Simulation summary

Task: estimate the optB86b-vdW result for cubic Ag₇Ir (space group Fm3̄m, No. 225) (at 9 GPa).
Answer: theoretical band gap 0.00 eV

Task: estimate the rMGGAC result for monoclinic C₂H₆Zn (space group P2₁/c, No. 14) (at 2 GPa).
Answer: theoretical band gap 4.72 eV

Q: What does HSE12s give for Nb2WSi3C6 (space group P3m1)?
A: The theoretical band gap is 0.00 eV.

Q: What does HSE06 give for tetragonal AlCuTe₂ (space group P4₂/m, No. 84)?
A: The theoretical band gap is 2.80 eV.
Experiment gives AlCuTe2 (I-42d) a band gap of 2.06 eV.